costibite cobalt antimony sulfide [Pmn2₁], -3% biaxial strain in the (100) plane / PBEsol (remark: doubtful) / N(E) within ~0.2 eV of EF 0.090 states/eV per atom
Zn2PH [P-6m2], at 2 GPa / LDA / N(E) within ~0.2 eV of EF 0.084 states/eV per atom
monoclinic silver antimony sulfide [C2/c] / PET-OMAD-S (machine-learned potential) / V/N 22.1 Å³ per atom; vs experimental value: volume = 23.17 Å³/atom (diffraction)
zinc-blende GaSb [F-43m] / PET-OMat-S (machine-learned potential) / modulus of rigidity (Hill average) 30.08 GPa / polycrystalline Young's modulus (Hill) 73.99 GPa / elastic stiffness c11 74.12 GPa / elastic stiffness c12 31.40 GPa / elastic stiffness c44 37.85 GPa / Poisson's ratio from the Hill-averaged bulk and shear moduli 0.230; vs experimental value: shear modulus = 34.2 GPa (isotropic average of measured elastic constants), Young's modulus = 85 GPa (polycrystal, 298 K), C11 = 88.39 GPa (298 K, ultrasonic wave velocities), C12 = 41.43 GPa (zinc blende), C44 = 43.2 GPa (ZnS type, single crystal, adiabatic), Poisson's ratio = 0.3 (sphalerite)
SiGe [Ama2], +1.6% uniaxial strain along [100], other dimensions held / r²SCAN (remark: without LO-TO splitting) / highest Γ-point phonon frequency 468 cm-1; vs experimental value: Si0.5Ge0.5 (diamond-type random alloy, Fd-3m): highest zone-centre phonon = 490 cm⁻¹ (film, 300 K, Raman scattering)
monoclinic MoW₃Ta₂C₆ [Cm] / PBEsol / computed bandgap energy 0.00 eV
tetragonal tungsten dioxide [P4₂/mnm], on the lattice of MnO2 / PBE / average nearest-neighbour interatomic distance 1.843 Å / average of the 6 shortest interatomic distances from the W site 1.903 Å
MnCo2NiB2 [Cm] / PBEsol / computed bandgap energy 0.00 eV
cubic Ti₂CaBaO₆ [Fm3̄m], on the lattice of BaSrTi2O6 / HSE06 / computed bandgap energy 3.30 eV
cubic NiIrMn₆N₂ [Fm3̄m] / PBE+rVV10L / N(E) within ~0.2 eV of EF 1.086 states/eV per atom / spin polarisation of the electronic states near the Fermi level 26.36 % / maximum local spin moment 2.734 Bohr magnetons
monoclinic Pd₃CoGe₂Si₂ [Pm] / PBEsol / formation energy per atom -0.53 eV per atom
trigonal SnCO₄ [P321] / PBEsol / lowest q = 0 optical phonon frequency ν_opt (minus sign if imaginary) -418.4 cm-1
trigonal BiLaS₃ [P3m1] / PBE (remark: doubtful) / orientationally averaged effective hole mass (harmonic average) 0.402 mₑ
monoclinic NiPt₂CoSi₄ [Pm], +2.25% shear strain between [001] and [010] / PBEsol / average nearest-neighbour interatomic distance 2.304 Å / distance from platinum to the closest atom in its first coordination shell 2.367 Å / longest Pt bond length in the first coordination shell 2.838 Å
W3S4Se2, sheet, -1.2% biaxial strain in its plane / r²SCAN / orientationally averaged effective hole mass (harmonic average) 0.433 mₑ / strain energy 5.093 meV per atom / mean in-plane 2D stress (positive = tensile) -2.243 N/m
monoclinic Ge₈Si₇C [Cm], at 4 GPa / LDA / longest Ge bond length in the first coordination shell 2.418 Å / ΔV/V -3.974 %
trigonal Zn₂HgCdS₄ [P3m1] / PBE / V/N 23.2 Å³ per atom
beta-indium monoselenide / PBE+D3(BJ) / elastic stiffness c33 38.05 GPa / elastic stiffness c44 8.73 GPa / Poisson's ratio from the Hill-averaged bulk and shear moduli 0.276
WC-type molybdenum phosphide, +2% biaxial strain in the (0001) plane / PBE / N(E) within ~0.2 eV of EF 0.475 states/eV per atom / average band velocity magnitude at EF 5.313 10⁵ m/s / strain energy 12.68 meV per atom / average in-plane normal stress (+ tensile, − compressive) 6.842 GPa
PtTa4C4Sn [P3m1] / PET-OMat-S (machine-learned potential) / V/N 16.0 Å³ per atom
tetragonal Ga₆InAlAs₈ [I4̄2m] / LDA / electron band mass 0.03 mₑ
cubic Co₂RbKF₆ [Fm3̄m] / PBE / formation energy per atom -2.15 eV per atom
tetragonal SnInPt [I4̄m2] / PBEsol / mass per unit volume 10.85 g/cm³ / average nearest-neighbour interatomic distance 2.772 Å
hexagonal CrHfN₂ [P6̄] / r²SCAN (remark: not the ground state; doubtful) / V/N 10.6 Å³ per atom